Simulation summary

Within r2SCAN, Ru3GaGeAs (Amm2) is found to have an average volume per atom of 13.7 Å³ per atom.
FeNiRh2Zn2 (P-3m1) was studied in r2SCAN, where its average volume per atom equals 12.8 Å³ per atom.
HgCdBe3Se5 (P2_1) was studied in r2SCAN+rVV10, where its average volume per atom equals 21.0 Å³ per atom.
Within r2SCAN, Sc35GeN31 (P4mm) is found to have an average volume per atom of 12.2 Å³ per atom.
K6OS2 (P-62m) was studied in r2SCAN+rVV10, where its average volume per atom equals 25.7 Å³ per atom.
Within r2SCAN+rVV10, BaIr4Bi12 (Im-3) is found to have an average volume per atom of 27.6 Å³ per atom.
Within r2SCAN, MnCo (P4/mmm) is found to have an average volume per atom of 12.2 Å³ per atom.
Within r2SCAN, HfSi2P4 (R-3m) is found to have an average volume per atom of 20.7 Å³ per atom.
LaTaSiO6 (P312) was studied in r2SCAN, where its average volume per atom equals 12.6 Å³ per atom.
ScAu2Ga (P4/mmm) was studied in r2SCAN, where its average volume per atom equals 18.3 Å³ per atom.
RhPt5Si2 (P21/m) (no spin) was studied in r2SCAN, where its average volume per atom equals 14.6 Å³ per atom.
Sc2Te2Se (R-3m) was studied in r2SCAN, where its average volume per atom equals 28.5 Å³ per atom.
Fe15Co12Cu2Ga3 (P-4m2) was studied in r2SCAN, where its average volume per atom equals 11.7 Å³ per atom.
Within HSEsol, Li2CdGeO4 (I-42m) is found to have an average volume per atom of 11.2 Å³ per atom. Measurements on Li2CdGeO4 (Pmn21) find a volume of 11.65 Å³/atom (diffraction).
Ba7Ca8Ni(O2)16 (P1) was studied in r2SCAN, where its average volume per atom equals 14.8 Å³ per atom.
TaNiPt2 (I4/mmm) was studied in r2SCAN, where its average volume per atom equals 14.5 Å³ per atom.
DyY3S6 (P2_1/m) was studied in r2SCAN+rVV10, where its average volume per atom equals 21.4 Å³ per atom.
Within r2SCAN, Rh2Pt6P3 (I4_1md) is found to have an average volume per atom of 15.0 Å³ per atom.
Within r2SCAN+rVV10, CaY6ThCON6 (P4/mmm) is found to have an average volume per atom of 15.1 Å³ per atom.
InTaF8 (P4/m) was studied in r2SCAN+rVV10, where its average volume per atom equals 22.7 Å³ per atom.
Within HSE06, Y3Ta7O22 (P-31c) is found to have an average volume per atom of 13.0 Å³ per atom.
Sc4Hf4C7 (P2/m) was studied in r2SCAN, where its average volume per atom equals 13.6 Å³ per atom.
Within r2SCAN+rVV10, Rb2MgIn7 (P-4m2) is found to have an average volume per atom of 30.1 Å³ per atom.
Within HSE06, Cs4Ga2(NH2)(OH)2F7 (P1) is found to have an average volume per atom of 17.5 Å³ per atom.